Computed values

orthorhombic Lu2Ni3Si5 (#72) by PBE → lattice constant a 9.563 Å, lattice constant b 10.95 Å, lattice constant c 5.613 Å, density 7.531 g/cm³, mean distance to the nearest neighbour 2.384 Å, shortest distance from Si to its first shell of neighbours 2.240 Å; vs measured: a = 9.604, b = 11.014, c = 5.512 Å (powder, X-ray diffraction, on the paper's own axes)
W2MoSi6 (C2/m) by LDA (remark: doubtful: it includes the strain energy of another functional's geometry) → formation energy -0.5 eV per atom
orthorhombic KLiH2O2 (#38) by rSCAN → calculated band gap 3.6 eV
MgV2C4O12 (C2) by PBE+U → magnetic moment 0.2 μB per atom
orthorhombic CaSrTi2O6 (#38) by TPSS (remark: doubtful: it includes the strain energy of another functional's geometry) → formation energy -3.2 eV per atom
monoclinic YAlSi2O7 (#5) by PBEsol → shear modulus (Hill average) 72.83 GPa, Young's modulus (Hill average) 189.3 GPa, Poisson's ratio (Hill average) 0.300, longitudinal speed of sound in a polycrystal 8.056 km/s, transverse speed of sound in a polycrystal 4.308 km/s, elastic Debye temperature 645.6 K
Ge3Si3N8 (R3) by vdW-DF-cx (remark: doubtful: it includes the strain energy of another functional's geometry) → formation energy -0.7 eV per atom
hexagonal AlCo6P4 (#187) by PET-OMat-S (machine-learned potential) → lowest optical phonon at the zone centre (negative if imaginary) 130.2 cm⁻¹
tetragonal titanium dioxide (#137), at the lattice parameters of HfO2 by PBE → calculated band gap 1.8 eV; vs measured: TiO2 (TiO2(B)): band gap = 3.0 eV (n-type)
orthorhombic Au4NiIn2Sn (#25) by PBE (remark: doubtful) → density of states within about 0.2 eV of the Fermi level 0.510 states/eV per atom
tetragonal Y2RhZn (#123), +3% isotropic strain within the (001) plane by WC → volume 21 Å³ per atom
cubic pyrochlore Pb2Nb2O7 by PBEsol → electron effective mass 0.90 electron masses
Ru2RhCoAl4 (P4/mmm) by SevenNet-l3i5 (machine-learned potential) → formation energy -0.8 eV per atom
orthorhombic TiTa (#65), -2.4% [100] uniaxial strain by CHGNet 0.3.0 (machine-learned potential) → lowest optical phonon at the zone centre (negative if imaginary) 58.02 cm⁻¹
tetragonal MgGa2GeN4 (#82), -1.5% isotropic strain within the (110) plane by PBEsol → lattice constant c 8.962 Å, density 5.373 g/cm³, mean distance to the nearest neighbour 1.905 Å, shortest distance from Mg to its first shell of neighbours 2.023 Å, longest distance from Mg to its first shell of neighbours 2.033 Å, strain normal to the (110) plane 0.920 %
cubic neodymium iridate (#227), +1.5% isotropic strain within the (001) plane by SevenNet-l3i5 (machine-learned potential) → volume 13 Å³ per atom